Simulation summary

Compound & Space group & Case & Functional & Remark & Computed energy band gap [eV] & expt. \\
\hline
wurtzite GaP & P63mc & +0.75% biaxial strain in the (0001) plane & HSE06@PBE & - & 2.00 & GaP (P63mc): band gap = 2.19 eV (nanostructure, film, 10 K, photoluminescence excitation) \\
LuGaAl2O6 & R3 & +2.4% biaxial strain in the (10-10) plane, other dimensions held & HSE06@PBE & - & 5.02 & - \\
GaAlWO₆ & P4̄2₁m & ε_biax = +0.5% in the (001) plane & PBE & - & 1.39 & - \\
Ti & I4/mmm & - & PW91 & - & 0.00 & Ti (P63/mmc): band gap = 0 eV (a metal, no gap) \\
Ta₂O₅ & Pmmn & +2% (100) biaxial strain, out-of-plane dimension fixed & PBE & - & 2.29 & Ta2O5 (phase not stated): band gap = 4.0 eV (n-type) \\
ordered Sc₀.₅In₀.₅N & P4/mmm & +3% axial strain along [001] at fixed cross-section & HSE03 & - & 1.23 & - \\
SnSi4C2Ge3 & Cm & +2% uniaxial strain along [001] & WC & - & 0.00 & - \\
cuprite Cu₂O & - & - & PBEsol+D3 & - & 0.56 & band gap = 2.0 eV (bulk) \\
Mg₂CrMoO₈ & Amm2 & -1.5% [100] uniaxial strain & HSE06 & doubtful: the run may have ended in a false, metastable or unconverged electronic or spin state & 3.90 & - \\
ordered Zr₀.₂₅Ti₀.₇₅Si & Pmmm & - & r2SCAN & - & 0.00 & - \\
Al₂Ga₂P₃As & Pm & +0.8% [100] uniaxial strain & HSE06@PBE & - & 1.90 & - \\
Hf₂ZrO₆ & Immm & under 3 GPa pressure & HSE06@PBE & - & 5.53 & - \\
Al₃As₂Sb & I4̄m2 & - & PBE & - & 1.10 & - \\
CaMg4Hf & P-6m2 & - & PBE & - & 0.00 & - \\
Si-III & - & ε_biax = -2% in the (001) plane & LDA & - & 0.00 & unstrained Si (BC8, Ia-3): band gap = 0.03 eV (direct) \\
Na₂NiTiO₄ & P2/m & ε_biax = +1.5% in the (100) plane & HSE06 & - & 2.98 & - \\